With GW (G0W0 from r2SCAN), we obtain for CsBaF3 [Cmcm] a calculated band gap of 9.67 eV.
With r2SCAN, we obtain for A-site-ordered perovskite YCu3Mn4O12 [Im-3] a highest magnetic moment on any atom of 2.71 μ_B, a net magnetization of 0.62 T and a magnitude of the spin polarisation P at the Fermi energy of 100 %. Experimentally, it has a saturation moment per atom of 0.47 μB.
Calculations on Gd$_2$NHCl$_2$ [Pccm, #49] with PBE yield a mean atomic volume of 18.1 Å³ per atom.
With r2SCAN, we obtain for Pb$_3$FeLa$_5$ [P6$_3$/mcm, #193] a highest magnetic moment on any atom of 2.50 μ_B, a net magnetization of 0.04 T, a magnitude of the spin polarisation P at the Fermi energy of 76 % and an energy advantage of parallel spin alignment over the best alternative arrangement of 77 meV per magnetic atom.
With r2SCAN, we obtain for RuSnF$_8$ [P4/mmm, #123] a net spin moment of 0.29 μ_B/atom.
With PBE, we obtain for half-Heusler SnAuSc (spin-restricted) a formation energy of -0.77 eV per atom.
With HSE06 with spin-orbit coupling, we obtain for RbCa2InBr6 [Amm2] a difference between the direct and fundamental band gaps (HSE06+SOC) of 0.17 eV and a SOC-induced band gap narrowing (HSE06) of 0.04 eV.
Calculations on Mn$_2$MgAs$_2$ [P4$_2$/nmc, #137] with r2SCAN yield a net spin moment of 0.00 μ_B/atom.
Calculations on V$_2$HfH$_4$ [I4$_1$/a, #88] with r2SCAN yield a net spin moment of 0.00 μ_B/atom.
Calculations on chalcopyrite BeSiN$_2$ [I$\bar{4}$2d, #122] with the Bethe-Salpeter equation (on r2SCAN's bands) yield an E$_b$^BSE (lowest singlet exciton) of 0.218 eV.
Calculations on NaAlSe2 [I4/mcm] with r2SCANh yield a formation energy of -1.24 eV per atom.
With r2SCAN, we obtain for PtGd$_2$As$_2$ [P6$_3$/mmc, #194] a mean atomic volume of 22.7 Å³ per atom.
Calculations on Cu$_2$BaO$_3$ [Fddd, #70] with r2SCAN yield a formation energy of -1.46 eV per atom.
Calculations on Al$_2$Lu$_2$SrO$_7$ [I4/mmm, #139] with r2SCANh yield a formation energy of -3.54 eV per atom.
Calculations on BiCaO$_2$Br [I4mm, #107] with PBEsol, harmonic yield a softest optical mode frequency at q = 0 in GGA-PBEsol (negative if unstable) of 56 cm-1, a highest zone-centre vibrational frequency in PBEsol neglecting LO–TO splitting of 460 cm-1, a lowest phonon frequency at cell-doubling q-points (PBEsol, negative if imaginary) of 25 cm-1, a most negative phonon frequency (PBEsol, 0 if no imaginary modes) of 0 cm-1, a PBEsol highest phonon frequency ω$_{max}$ of 567 cm-1 and an average phonon wavenumber in GGA-PBEsol of 235 cm-1.
With r2SCANh, we obtain for CuPt-ordered In$_{0.5}$Al$_{0.5}$P [R3m, #160] a net spin moment of 0.00 μ_B/atom.
With QSGW, we obtain for Cs$_2$P$_3$ [Fmmm, #69] a calculated band gap of 2.43 eV.
Calculations on Rh$_2$PaLu [Pmn2$_1$, #31] with r2SCAN yield a formation energy of -0.89 eV per atom.
With an optimally tuned hybrid with spin-orbit coupling, we obtain for BiSeI [P3m1] a calculated band gap of 0.73 eV. In the lab, BiSeI (Pnma) shows a band gap of 1.3 eV (experimental value quoted from Springer Materials).
With r2SCAN+rVV10, we obtain for CuMnP [P4/nmm, #129] a mean atomic volume of 14.4 Å³ per atom.
With r2SCAN+rVV10, we obtain for Mo$_2$Sc$_3$Rb$_5$S$_{10}$ [C2/m, #12] a net spin moment of 0.00 μ_B/atom.
Calculations on Ti$_2$MnRbO$_6$ [Immm, #71] with r2SCAN yield a net spin moment of 0.00 μ_B/atom.
Calculations on Li$_3$SbS$_4$ [P$\bar{4}$3m, #215] with HSE06 yield a formation energy of -0.93 eV per atom.
Calculations on GdRhIn [P-62m] with r2SCAN yield a net spin moment of 0.00 μ_B/atom.
Calculations on CoMn$_3$Ge$_4$ [R3, #146] with r2SCAN yield a density of 7.90 g/cm^3, a formation energy ΔE$_{cp}$ relative to the most competing phases of 131 meV per atom, an E$_{coh}$ of 3.78 eV per atom and a density of states at the Fermi level of 0.43 per eV per atom.
With r2SCAN, we obtain for Hg$_2$SiTe$_4$ [I$\bar{4}$, #82] a density of 6.75 g/cm^3, a formation energy ΔE$_{cp}$ relative to the most competing phases of -8 meV per atom and an E$_{coh}$ of 2.26 eV per atom.
With HSE06, we obtain for GaMn$_4$LiAs$_4$ [I$\bar{4}$2m, #121] a calculated band gap of 1.28 eV.
With a fit to the RPA's screening (on r2SCAN's bands), we obtain for GaCd$_2$AgS$_4$ [Pmn2$_1$, #31] a reciprocal screening length of 1.24 Å⁻¹.
Calculations on NaFeF4 [P-3] with r2SCAN yield a net spin moment of 0.00 μ_B/atom.
With r2SCAN, we obtain for W2CoB [Cmcm] a bulk modulus B of 291 GPa.
Calculations on Al2Si2O5F4 [P1] with r2SCAN yield a mean atomic volume of 10.9 Å³ per atom.
With r2SCAN+D4, we obtain for PCl$_6$I [P$\bar{4}$2$_1$m, #113] a density of 2.49 g/cm^3 and a formation energy ΔE$_{cp}$ relative to the most competing phases of -23 meV per atom. When it is measured, the density is 2.53 g/cm³ (tetragonal, single crystal, X-ray density from lattice constants, X-ray diffraction).